First-principles data

PET-MAD-S 1.6 (machine-learned potential) run on Ga6N5P (P3m1, trigonal), ε_biax = +1% in the (0001) plane finished: volume = 12.8 Å³ per atom
PBE run on hafnium(IV) silicate (Ima2, orthorhombic), pressure: 3 GPa finished: volume = 19.2 Å³ per atom [observed: HfSiO4 (I41/amd) at ambient pressure: volume 10.73 Å³/atom (diffraction)]
PBEsol run on Pd2PtTiSi4 (Pm, monoclinic), uniaxial [010] strain of -1% finished: volume = 14.9 Å³ per atom
PBE run on Al5CuMoW (P4/mmm, tetragonal), ε_biax = -3% in the (110) plane finished: volume = 14.1 Å³ per atom
PBE+D3(BJ) run on LuCsC2O6 (C2/c, monoclinic), pressure: 10 GPa finished: volume = 12.4 Å³ per atom
PBEsol run on Ga2Y (P6/mmm, hexagonal) finished: volume = 20.2 Å³ per atom [observed: volume 21.10 Å³/atom (diffraction)]
PBEsol run on rutile-type zirconium(IV) oxide (P42/mnm, tetragonal) finished: volume = 12.7 Å³ per atom [observed: ZrO2 (P21/c): volume 11.72 Å³/atom (diffraction)]
PBEsol run on B2 MgSc (Pm-3m) finished: volume = 22.6 Å³ per atom
MEAM (force field) run on PdCu5 (C2/m), +0.8% biaxial strain in the (010) plane finished: volume = 12.2 Å³ per atom
PBEsol run on ordered Mg0.5Zn0.5Ag3 (P4/mmm, tetragonal) finished: volume = 16.4 Å³ per atom
PBEsol run on Ti2La3N3O4 (I-4m2, tetragonal) finished: volume = 13.0 Å³ per atom
rigid-ion Morse (force field) run on ordered Zr0.5Ti0.5O2 (I-4m2, tetragonal), ε_biax = -2% in the (001) plane finished: volume = 12.7 Å³ per atom